Compound & Space group & Case & Functional & Volume per atom [Å³ per atom] & experiment \\
\hline
tetragonal BaO$_{3}$Ti & No. 99 & - & DFT (PBE) & 13.6 & volume = 12.81 Å³/atom (298 K, diffraction) \\
GaInP$_{2}$ & No. 156 & +1.6% uniaxial strain along [0001] & PET-OMat-S+D3(BJ) (machine-learned potential) & 23.1 & - \\